Computed values

SrSn2As2 (P-3m1) / r2SCAN meta-GGA / mean atomic volume: 30 Å^3/atom [measured: SrSn2As2 (R3m): volume 27.27 Å³/atom (diffraction)]
ordered K0.5Na0.5H (P4/mmm) / r2SCAN meta-GGA / heat of formation: -0.2 eV/atom
TiRuF6 (R-3) / r2SCAN+rVV10 / mean atomic volume: 12 Å^3/atom
Li6OF4 (R-3m) / DD-r2SCANH / DD-r²SCANH direct–fundamental gap difference E_g,dir − E_g: 0.00 eV
AuPClF3 (P21/m) / r2SCAN+rVV10 / total magnetic moment per atom: 0.0 μB per atom
Li2AuF5 (P21/c) / DD-r2SCANH with spin-orbit coupling / calculated VBM–CBM gap: 6.8 eV
O3-sodium chromite, bands: r2scan / r2SCAN meta-GGA / bandwidth W of the frontier d states: 1.39 eV / maximum hopping amplitude t_max of the frontier d bands: 0.207 eV / spread in frontier d-orbital energies ε_d: 0.15 eV
Cs2BaBr4 (I-42d) / r2SCAN+rVV10 / mean atomic volume: 38 Å^3/atom